hybrid DFT (HSE06) gives CuNbO3 (copper niobium oxide) in C2/m (+0.5% strain applied along the [001] axis) a computed electronic band gap of 2.2 eV. Experimentally, unstrained CuNbO3 (C2/m) has a band gap of 2.0 eV.
QSGW gives Pb2HfTiO6 (lead hafnium titanium oxide) in Fm-3m (remark: doubtful: the step to a band edge, which was taken from another method's bands, may not hold here) a computed electronic band gap of 4.0 eV.
hybrid DFT (HSE06) gives Al3B2Sb5 in I-4m2 a computed electronic band gap of 0.8 eV.
GW (G₀W₀@PBE) predicts that half-Heusler YNiBi (ε_biax = -2% in the (001) plane) has a computed electronic band gap of 0.6 eV.
hybrid DFT (HSE06) predicts that LuSc3C3 (lutetium scandium carbide) in Cc has a computed electronic band gap of 1.0 eV.
WC predicts that MoCo3Si4 (molybdenum cobalt silicide) in R3 (ε_biax = +3% in the (10-10) plane) has a computed electronic band gap of 0.0 eV.
r2SCAN+rVV10 gives TiZr2Se3Te3 in P3m1 a computed electronic band gap of 0.0 eV.
PBEsol+DMFT predicts that the Fe-Pt-Ni compound Fe2PtNi4 in Imm2 has a computed electronic band gap of 0.0 eV.
DD-r2SCANH+SOC predicts that CdHgS2 (cadmium mercury sulfide) in Pna2_1 (ε_biax = -1.5% in the (001) plane) has a computed electronic band gap of 1.5 eV.
DFT (PBEsol) gives Hg4Se3Te in R3m (+2% biaxial strain in the (0001) plane) a computed electronic band gap of 0.0 eV.
hybrid DFT (HSE06) predicts that La2CdZnAs2O2 in P-4m2 has a computed electronic band gap of 1.7 eV.
MS2 gives Ca3Ag3BiP2 (calcium silver bismuth phosphide) in P-6 a computed electronic band gap of 0.0 eV.
DFT (PBEsol) predicts that La2CrCu3P4 in P-4m2 (on the lattice of La2CrIr3P4) has a computed electronic band gap of 0.0 eV.
GW (G₀W₀@r2SCAN) predicts that AsCl5 in C2/m has a computed electronic band gap of 3.1 eV.
GW (G₀W₀@r2SCAN) predicts that C20F18N4 in P-1 has a computed electronic band gap of 4.2 eV.
B1WC gives Rb2Na2Ag2SbP in Pm a computed electronic band gap of 1.4 eV.
hybrid DFT (HSE06) predicts that Y5Ga4 in C2/m (on the lattice of La5Ga4) has a computed electronic band gap of 0.0 eV.
vdW-DF-C09 predicts that the Fe-Co-Pt-Ni compound FeCoPtNi in P2/m (ε_biax = -1% in the (100) plane) has a computed electronic band gap of 0.0 eV.
M06-SX predicts that PbCdS2 (lead cadmium sulfide) in P4/mmm has a computed electronic band gap of 0.0 eV.
evGW0@r2SCAN predicts that AgGaS2 (silver gallium sulfide) in R-3m (+0.75% shear, axes [11-20] and [1-100]) has a computed electronic band gap of 1.9 eV. In experiments on unstrained AgGaS2 (phase not stated), the band gap is 2.7 eV (direct).
DFT-LDA predicts that CoPtNiSi3 in Pmm2 (+0.5% biaxial strain in the (100) plane) has a computed electronic band gap of 0.0 eV.
vdW-DF predicts that BaYCrNiO5 in P4mm has a computed electronic band gap of 0.0 eV.
OFR2 predicts that hcp Ta in P6_3/mmc has a computed electronic band gap of 0.0 eV. In experiments on Ta (Im-3m), the band gap is 0 eV (a metal, no gap).
DD-PBE0 predicts that p-chloranil (C6Cl4O2) (at a pressure of 3 GPa) has a computed electronic band gap of 2.9 eV.